Simulation summary

Q: What does HSE06@PBE give for 2H-GaP (+1% biaxial strain parallel to (0001))?
A: The computed lowest direct bandgap is 1.849 eV.
Experiment gives GaP (P63mc) a band gap of 2.19 eV (nanostructure, film, 10 K, photoluminescence excitation).

Task: estimate the GGA-PBEsol result for RbCl (Pm-3m) (+2.4% uniaxial strain along [110]).
Answer: computed lowest direct bandgap 4.952 eV
In the lab, unstrained RbCl (Fm-3m) shows a band gap of 8.3 eV.

Task: estimate the HSE result for CdSnO2 (Pm) (on the lattice of MgSnO2).
Answer: computed lowest direct bandgap 1.179 eV

Q: What does GGA-PBEsol give for TaPb₂YO₆ (#25)?
A: The computed lowest direct bandgap is 2.517 eV.

Q: What does HSE give for tetragonal PbTiO3 (P4mm)?
A: The computed lowest direct bandgap is 3.817 eV.

Task: estimate the HSE06@PBE result for a sheet of SnTe (+1.5% uniaxial strain in its plane, at right angles to a shortest lattice vector) (remark: doubtful: the k-points may have missed a band edge, or a crossing of bands).
Answer: computed lowest direct bandgap 0.929 eV

Task: estimate the rev-vdW-DF2 result for Mo₄SeTe₇ (#156).
Answer: computed lowest direct bandgap 0.586 eV

Task: estimate the GGA-PBE result for TiPbSr₂O₆ (#123).
Answer: computed lowest direct bandgap 1.681 eV

Q: What does SCAN give for InBP₂ (#115)?
A: The computed lowest direct bandgap is 0.680 eV.

Q: What does r2SCAN+rVV10 give for Ge₂Sc₂Se₅ (#164)?
A: The computed lowest direct bandgap is 0.974 eV.

Task: estimate the PBE0@PBE result for h-BN (+1.12% shear, axes [11̄00] and [112̄0]).
Answer: computed lowest direct bandgap 5.555 eV
As measured, BN (hexagonal (layered), P63/mmc) has a smallest direct gap of 6.42 eV (film, 300 K, photocurrent excitation spectroscopy).

Q: What does GW (G0W0 from PBE) give for AlN (#194) (at a pressure of 2 GPa)?
A: The computed lowest direct bandgap is 3.791 eV.
As measured, AlN (F-43m) has a smallest direct gap of 5.93 eV (film, spectroscopic ellipsometry).

Task: estimate the GGA-PBEsol result for SnHfO2S (P4/mmm) (at 4 GPa).
Answer: computed lowest direct bandgap 0.537 eV

Q: What does HSE06@PBE give for Ge₅SiN₈ (#166) (+2% biaxial strain parallel to (0001))?
A: The computed lowest direct bandgap is 3.154 eV.

Q: What does GGA-PBEsol give for ZrCs₂F₆ (#164) (remark: doubtful)?
A: The computed lowest direct bandgap is 7.068 eV.

Task: estimate the HSE result for Al₃PAsSb (#44) (at the lattice parameters of Ga₃PAsSb).
Answer: computed lowest direct bandgap 1.924 eV

Q: What does GLLB-SC give for BiTlS₂ (#166)?
A: The computed lowest direct bandgap is 1.268 eV.
When it is measured, the band gap is 0.4 eV.

Task: estimate the PBE+D3(BJ) result for 1T-ZrSe₂ (at the lattice parameters of SnSe₂).
Answer: computed lowest direct bandgap 0.801 eV
Experiment gives unstrained ZrSe2 (P-3m1) a smallest direct gap of 1.61 eV.

Q: What does HSE give for Ba8Bi4OH2 (I4/mmm)?
A: The computed lowest direct bandgap is 1.019 eV.

Q: What does PBE0@PBE give for CaZnO2 (P-4m2) (-1.5% biaxial strain in the (001) plane)?
A: The computed lowest direct bandgap is 4.340 eV.

Q: What does LDA give for H4NF (P63mc)?
A: The computed lowest direct bandgap is 6.654 eV.

Q: What does GFN1-xTB (tight binding) give for Ge₅Si₉ (#160)?
A: The computed lowest direct bandgap is 0.898 eV.

Task: estimate the GGA-PBE result for CsCl-type CsI (Pm-3m) (-1.2% biaxial strain in the (110) plane).
Answer: computed lowest direct bandgap 3.776 eV
As measured, unstrained CsI (Pm-3m) has a band gap of 6.2 eV.

Q: What does GGA-PBEsol give for YScO3 (P3m1)?
A: The computed lowest direct bandgap is 4.026 eV.

Q: What does GGA-PBEsol give for VTaO₅ (#63)?
A: The computed lowest direct bandgap is 0.966 eV.

Task: estimate the PBEsol+D3(BJ) result for Sn₂GeSiO₈ (#35) (-1.5% strain applied along the [001] axis).
Answer: computed lowest direct bandgap 1.573 eV

Task: estimate the PBE0@PBE result for zinc-blende ZnS (#216).
Answer: computed lowest direct bandgap 4.286 eV
Experiment gives ZnS (F-43m) a band gap of 3.7 eV (zincblende, 300 K).

Task: estimate the GGA-PBE result for HfGeSi₄N₈ (#6).
Answer: computed lowest direct bandgap 2.915 eV

Q: What does r²SCAN give for Au2BiScO4 (P-3m1) (+1.5% biaxial strain in the (0001) plane, other dimensions held)?
A: The computed lowest direct bandgap is 2.252 eV.

Q: What does GW (G0W0 from PBE) give for K2ClI (P4/mmm)?
A: The computed lowest direct bandgap is 6.600 eV.

Q: What does revPBE give for AlInN₂ (#156)?
A: The computed lowest direct bandgap is 0.887 eV.
Experimentally, Al0.5In0.5N (alloy, wurtzite, P63mc) has an optical gap of 2.56 eV (film, sputtered on sapphire, degenerate n-type 10^20-10^21 cm-3, Burstein-Moss shifted).

Task: estimate the HSE06+D3(BJ) result for InScN₂ (#166) (+4.5% uniaxial deformation along [11̄00], cell otherwise fixed).
Answer: computed lowest direct bandgap 2.878 eV